1. Li2LuMnSe4 in P2/m: PBEsol E_form -1.15 eV per atom
2. RbBeP in P6_3/mmc: MACE-MPA-0 (machine-learned potential) E_form -0.39 eV per atom
3. triclinic niobium trisulfide, (001)-plane biaxial strain: +1.6%: SCAN+rVV10 calculated band gap 0.59 eV; vs experimental value: unstrained NbS3 (P-1): band gap 1.0 eV (photoconduction edge)
4. Zr2Pd2InP in I-42d, (100)-plane biaxial strain: +0.75%: PET-MAD-S 1.6 (machine-learned potential) strain energy Es 0.952 meV per atom, mean biaxial stress (tension positive) 1.048 GPa